{"formula": "ZnCdO2", "sg": "P3m1, No. 156", "xc": "PBEsol", "volume [Å3/atom]": 13.9}
{"formula": "platinum monosulfide", "sg": "P42/mmc, No. 131", "xc": "LDA", "CBM effective mass [m_e]": 1.08}
{"formula": "AlB2N3", "sg": "I-4m2", "xc": "PBEsol", "CBM effective mass [m_e]": 0.43}
{"formula": "sodium hexafluoroantimonate(V)", "sg": "Fm-3m, No. 225", "case": "at a pressure of 1.5 GPa", "xc": "LDA", "remark": "doubtful", "hole effective mass mh* harmonically averaged over directions [m_e]": 3.860}
{"formula": "RhPtIr2", "sg": "P4/mmm", "xc": "r²SCAN", "density of electronic states g(E) within roughly 0.2 eV on either side of the Fermi level [states/eV per atom]": 1.065, "Fermi velocity averaged over the Fermi surface [10⁵ m/s]": 4.854}
{"formula": "niobium tin carbide MAX phase", "sg": "P63/mmc, No. 194", "xc": "r²SCAN", "volume [Å3/atom]": 15.9}
{"formula": "GeIn", "sg": "Pm-3m, No. 221", "xc": "PET-OMAD-S (machine-learned potential)", "volume [Å3/atom]": 21.8}
{"formula": "Cu2Mg", "sg": "P6/mmm, No. 191", "case": "lattice fixed to that of LaCu2", "expt.": "unstrained Cu2Mg (Fd-3m): shear modulus = 36 GPa (Voigt average from measured stiffnesses)", "xc": "PET-OMat-S (machine-learned potential)", "G_Hill [GPa]": 8.07, "Young's modulus E in the Hill approximation [GPa]": 21.18, "single-crystal elastic constant C11 [GPa]": 50.94, "single-crystal elastic constant C12 [GPa]": 34.77, "single-crystal elastic constant C13 [GPa]": 11.51, "single-crystal elastic constant C33 [GPa]": 12.11}
{"formula": "GaAlN2", "sg": "Pmc21", "xc": "PBE", "hole effective mass mh* harmonically averaged over directions [m_e]": 0.593}
{"formula": "zinc-blende gallium(III) arsenide", "case": "under biaxial strain of -3% in the (111) plane", "expt.": "unstrained GaAs (F-43m): thermal conductivity = 0.44 W/(cm K), or 44 W/(m K), thermal conductivity = 0.455 W/(cm K), thermal conductivity = 46 W/(m K) (typical value)", "xc": "PET-OMat-S (machine-learned potential)", "orientation-averaged phonon thermal conductivity at room temperature [W/m·K]": 34.53, "basal-plane (⊥ c) lattice thermal conductivity at room temperature [W/m·K]": 34.25, "κL,c(300 K) [W/m·K]": 35.09, "κl,avg (300 K, no isotope scattering) [W/m·K]": 35.26}
{"formula": "hcp cadmium metal", "expt.": "a = 2.98, c = 5.62 Å (hexagonal), density = 8.647 g/cm³ (294 K, X-ray)", "xc": "PBEsol", "lattice parameter a [Å]": 2.967, "c-axis lattice parameter [Å]": 5.479, "crystallographic density Dx [g/cm³]": 8.936, "⟨dNN⟩ [Å]": 2.967, "min. Cd–1NN distance [Å]": 2.967, "longest Cd bond length in the first coordination shell [Å]": 3.231}
{"formula": "strontium bromide", "sg": "Fm-3m, No. 225", "case": "lattice fixed to that of SrCl2", "xc": "HSE06", "calculated band-gap energy [eV]": 5.34}
{"formula": "hexagonal lithium iodide", "case": "shear strain of +4.5% between the [11-20] and [0001] directions", "xc": "r²SCAN", "remark": "doubtful: the cells may differ in a second way, such as a distortion that only some of them made, so their differences needn't come from the stated change", "strain energy [meV atom⁻¹]": 1.673, "stress in shear [GPa]": 0.226}
{"formula": "Ag", "sg": "Fm-3m", "case": "+0.75% biaxial strain in the (001) plane", "xc": "PBEsol+SOC", "remark": "doubtful", "density of electronic states g(E) within roughly 0.2 eV on either side of the Fermi level [states/eV per atom]": 0.269}
{"formula": "AlBPSb", "sg": "P3m1, No. 156", "xc": "PBEsol", "remark": "doubtful", "static dielectric constant ε0": 11.7}
{"formula": "rock-salt SrS", "sg": "Fm-3m", "expt.": "volume = 27.26 Å³/atom (diffraction)", "xc": "r²SCAN", "volume [Å3/atom]": 27.7}
{"formula": "cubic lithium bismuthide", "xc": "PBE", "volume [Å3/atom]": 19.0}
{"formula": "ZnCdSSe", "sg": "R3m, No. 160", "xc": "MS2", "hole effective mass mh* harmonically averaged over directions [m_e]": 0.298}
{"formula": "potassium tetrabromopalladate", "sg": "P4/mmm, No. 123", "case": "[001] axis strained by +3%, remaining dimensions unchanged", "xc": "WC", "CBM effective mass [m_e]": 0.79}
{"formula": "Pb3CdF8", "sg": "Pm-3m, No. 221", "xc": "PBE", "longitudinal sound speed in the polycrystalline material [km/s]": 3.724, "transverse wave speed cT in a polycrystalline solid [km/s]": 1.717, "θD from elastic constants [K]": 225.0}
{"formula": "MoSi2-type Ti2Pd", "sg": "I4/mmm", "xc": "LDA (VWN)", "density of electronic states g(E) within roughly 0.2 eV on either side of the Fermi level [states/eV per atom]": 0.631, "Fermi velocity averaged over the Fermi surface [10⁵ m/s]": 4.174}
{"formula": "beta1-Cu3Al", "sg": "Fm-3m", "case": "at 10 GPa", "xc": "EAM (force field)", "volume [Å3/atom]": 10.8}
{"formula": "AlWNbC", "sg": "P63mc, No. 186", "xc": "MACE-MPA-0 (machine-learned potential)", "E_f [eV per atom]": -0.30}
{"formula": "MoTaN", "sg": "P3m1, No. 156", "xc": "r²SCAN", "θD from elastic constants [K]": 385.7}
{"formula": "L12 AlZr3", "xc": "PBE", "density of electronic states g(E) within roughly 0.2 eV on either side of the Fermi level [states/eV per atom]": 0.701, "Fermi velocity averaged over the Fermi surface [10⁵ m/s]": 3.555}
{"formula": "B1 quicklime", "case": "-0.8% [111] uniaxial strain", "expt.": "unstrained CaO (NaCl type, Fm-3m): smallest direct gap = 6.88 eV (single crystal, 2 K, direct gap at X point)", "xc": "LDA", "calculated Eg (direct) [eV]": 3.820}
{"formula": "Ru3NbTi2", "sg": "P4/mmm, No. 123", "xc": "PET-OMat-S (machine-learned potential)", "E_f [eV per atom]": -0.56}
{"formula": "lutetium", "sg": "P63/mmc, No. 194", "xc": "PBE", "wavenumber of the lowest-lying optical phonon at the Brillouin zone centre (negative if imaginary) [1/cm]": 69.56}
{"formula": "Al6PN5", "sg": "P31m", "xc": "PBE", "volume [Å3/atom]": 11.9}
{"formula": "Na2HgO2", "sg": "I4/mmm", "xc": "PET-OMAD-S (machine-learned potential)", "bulk modulus B [GPa]": 45}
{"formula": "face-centered cubic iridium", "case": "(001) in-plane biaxial strain of +3%, no out-of-plane cell relaxation", "xc": "optB86b-vdW", "(ρλ)_ab [10⁻¹⁶ Ω m²]": 3.763, "ρλ along the c-axis [10⁻¹⁶ Ω m²]": 4.035, "strain energy [meV atom⁻¹]": 61.98, "average in-plane stress (tensile positive) [GPa]": 21.36}
{"formula": "Zr2CP", "sg": "P-3m1", "xc": "r²SCAN", "remark": "without LO-TO splitting", "ω_max(Γ) [1/cm]": 512}